DFT results

rev-vdW-DF2 predicts that trigonal SnGeTe3 [P-31m] (biaxial ε∥ = -2%, (0001) plane) has a theoretical E_gap of 0.00 eV. DFT-PBEsol predicts that monoclinic Ru3Co4Ni [Pm] has a mean bond length between the Ru site and its 12 nearest neighbours of 2.551 Å. DFT-PBEsol predicts that HfMnCoRh [F-43m] has a magnetic moment of 1.21 Bohr magnetons per atom. SCAN+rVV10 gives cubic Co2GaGe [Fm-3m] ([111] axis strained by +2.25%, remaining dimensions unchanged) a theoretical E_gap of 0.00 eV. DFT-r2SCAN predicts that orthorhombic Pd4ZnAg2 [Immm] (lattice fixed to that of Pd4Ag2Hg) has a DOS near EF (about ±0.2 eV) of 0.557 states/eV per atom. revTPSS gives trigonal sodium titanium disulfide [P-3m1] (under an applied pressure of 5 GPa) a mean atomic volume of 16.8 Å^3/atom. Experiment gives NaTiS2 (R-3m) at ambient pressure a volume of 17.87 Å³/atom (diffraction). DFT-PBEsol gives rhombohedral Ga2B3NSb4 [R3m] a mean atomic volume of 18.8 Å^3/atom. DFT-HSE06 gives cubic ZnRhTe [F-43m] (remark: doubtful: it includes the strain energy of another functional's geometry) an enthalpy of formation of -0.46 eV/atom. PBEsol+SOC predicts that tetragonal Sc3CoCu2 [P4/mmm] has a magnetic moment of 0.03 Bohr magnetons per atom. DFT-HSE06 gives MgCoMn2B [P4/mmm] a theoretical E_gap of 0.00 eV. SCAN0 gives tetragonal AgCuMgSiSe4 [I-4] a threshold energy for strong absorption (10 per micrometer) of 3.723 eV, a reflectance (589 nm) of 18.29 %, a RI at 589 nm of 2.494, a 589 nm extinction coefficient of 0.000, a RI at 193 nm of 2.562 and a 193 nm extinction coefficient of 1.401. DFT-r2SCAN predicts that rhombohedral CdSc4Ir2 [R-3m] has a DOS near EF (about ±0.2 eV) of 0.639 states/eV per atom, a Hill shear modulus of 33.61 GPa, an isotropic Young's modulus in the Voigt–Reuss–Hill (VRH) scheme of 91.89 GPa, a stiffness matrix element C11 of 153.0 GPa, a stiffness matrix element C12 of 99.94 GPa and a stiffness matrix element C13 of 92.56 GPa. DFT-r2SCAN predicts that CsSrH3 [Pm-3m] has an enthalpy of formation of -0.48 eV/atom. PBEsol+DMFT predicts that tetragonal Fe2Ni5Zn [I4/mmm] has a largest paramagnetic-state d-shell local moment at long times of 2.069 Bohr magnetons and an instantaneous d-shell moment (maximum over sites) of 2.491 Bohr magnetons. DFT-HSE06 gives Ga4Al3Sb4As3 [Imm2] a theoretical E_gap of 1.14 eV. DFT-PBEsol gives Mg8SSe7 [P3m1] a mh* (harmonic average over directions) of 0.690 mₑ. PET-OMat-S (machine-learned potential) gives AlMo3 [Fm-3m] a mean atomic volume of 15.5 Å^3/atom. DFT-r2SCAN predicts that rhombohedral Cs6BiSbTe6 [R3m] has a 50th-percentile optical transition energy of 4.808 eV. DFT-r2SCAN gives tetragonal Ti2Ru4Ni2Al3Si [I4mm] (biaxial ε∥ = -1%, (001) plane) an out-of-plane strain normal to (001) of 0.641 %. DFT-HSE06 predicts that triclinic SrSbVO5 [P-1] (biaxial ε∥ = -3%, (100) plane) has a longest V bond length in the first coordination shell of 1.743 Å and an out-of-plane strain normal to (100) of 1.452 %. evGW0@r2SCAN predicts that rhombohedral BeZn5S4Te2 [R3] has a threshold energy for strong absorption (10 per micrometer) of 4.310 eV, a reflectance (589 nm) of 18.58 %, a RI at 589 nm of 2.515, a 589 nm extinction coefficient of 0.000, a RI at 193 nm of 3.050 and a 193 nm extinction coefficient of 1.908. DFT-HSE06 predicts that a two-dimensional crystal of GaB3N2P2 (remark: doubtful) has a VBM depth below vacuum of 5.80 eV. rev-vdW-DF2 gives trigonal BTe [P-3m1] a 50th-percentile optical transition energy of 4.376 eV. HISS predicts that Co3Pt3Cu [Cm] has a DOS near EF (about ±0.2 eV) of 0.283 states/eV per atom, a spin polarization around the Fermi energy of -18.31 % and a highest spin magnetic moment among all atomic sites of 2.349 Bohr magnetons. BLYP predicts that orthorhombic NiGaSe2 [Pmn2_1] (remark: doubtful: it includes the strain energy of another functional's geometry) has a total energy with respect to the I-42d-ordered phase of 19.56 meV per atom. GW (G0W0@LDA) gives rhombohedral potassium metaniobate [R3m] (biaxial ε∥ = -1%, (10-10) plane) a theoretical E_gap of 3.27 eV. LC-ωPBE predicts that triclinic C48H20Cl4 [P-1] (under an applied pressure of 4 GPa) has a theoretical minimum direct energy gap of 6.544 eV. HSE06+D3 gives tetragonal CHN (under an applied pressure of 1.5 GPa) a softest optical mode frequency at q = 0 (negative if unstable) of 241.3 cm^-1. PET-MAD-S 1.6+D3(BJ) (machine-learned potential) predicts that MgY2Se4 [Fmm2] (remark: doubtful: a label or description may not fit the structure that was computed) has a mean atomic volume of 25.8 Å^3/atom. DFT-PBEsol predicts that kesterite copper zinc tin selenide (biaxial ε∥ = +1.5%, (110) plane) has a mean atomic volume of 23.1 Å^3/atom. In experiments on unstrained Cu2ZnSnSe4 (I-42m), the volume is 22.93 Å³/atom (diffraction). vdW-DF-cx predicts that CsCl-type PdIn (biaxial ε∥ = +1.5%, (111) plane) has a DOS near EF (about ±0.2 eV) of 0.371 states/eV per atom, an average Fermi velocity of 9.551 10⁵ m/s and a mean in-plane stress σ∥ (positive = tensile) of 2.816 GPa. r2SCAN+SOC predicts that orthorhombic Ta5Nb4 [Fmmm] (remark: doubtful: it includes the strain energy of another functional's geometry) has an enthalpy of formation of 0.00 eV/atom.